Computed values

AgTeSe2 [I4/mmm, tetragonal] / DFT (PBEsol) / V/N 23.3 A^3/atom
Al5InGa2P2As6 [Pm] / GFN1-xTB (tight binding) / isotropic aggregate VS 2.609 km s⁻¹ / θD^el 308.1 K
SnGe2 [P-3m1, trigonal], neutral vacancy on the tin sublattice, 24-site supercell / SCAN / electronic density of states near the Fermi level (within about 0.4 eV) 0.327 states/eV per atom
MgHgZnS3 (11-20) [P3m1, trigonal], film thickness 7.9 Å / HSE06@PBE / EA 3.88 eV
In4P3As [R-3m], neutral P-on-In antisite (next to 6 P), 32-atom cell, from the pure elements / DFT (PBEsol) / energy of formation 0.51 eV
AlPS4 [I-4, tetragonal] / r2SCAN meta-GGA / unit-cell parameter a 5.590 Å / c lattice constant 8.709 Å
Bi2SSe2 [R-3m], sheet, 1 layer / r2SCAN+rVV10 / EA 4.97 eV
VMoGe4 [P21/m, monoclinic] / DFT (PBE) / electronic density of states near the Fermi level (within about 0.4 eV) 0.453 states/eV per atom
ordered Rb0.5Na0.5F (110) [P4/mmm, tetragonal], film thickness 5.3 Å / r2SCAN meta-GGA / ionization potential (IP) 5.71 eV
Cs2PbGeCl6 [Fm-3m] / SevenNet-0+D3(BJ) (machine-learned potential) (remark: doubtful: the cell and its end members may not have kept one structure) / excess enthalpy over a mechanical mixture of R3m CsGeCl3 and R3m CsPbCl3 14.13 meV/atom
WMoO6 [Pmn21], sheet, 2 layers / DFT-LDA / ionization potential (IP) 9.07 eV
C54 TiSi2 [Fddd] / DFT (PBEsol) / V/N 13.8 A^3/atom [lab value: volume = 14.14 Å³/atom (diffraction)]
BiSbTe3 [R3m, rhombohedral] / DFT-LDA (remark: doubtful: the gap is so narrow that the bands may be crossed or inverted) / computed electronic band gap 0.04 eV
Al2Cu [P-3m1, trigonal] / DFT (PBEsol) / electronic density of states near the Fermi level (within about 0.2 eV) 0.249 states/eV per atom / average Fermi velocity 10.11 10⁵ m/s
ScNbSi2 (100) [Pmn21, orthorhombic], film thickness 3.7 Å / HSE06 hybrid DFT (remark: doubtful: the step to a band edge, which was taken from another method's bands, may not hold here) / EA 3.94 eV
ordered Cd0.5Zn0.5O (11-20) [R3m, rhombohedral], film thickness 5.1 Å / DFT (PBE) / mean nearest-neighbour distance 1.969 Å / film thickness t from the outermost nuclear positions 3.654 Å / minimum distance between any two atoms 1.872 Å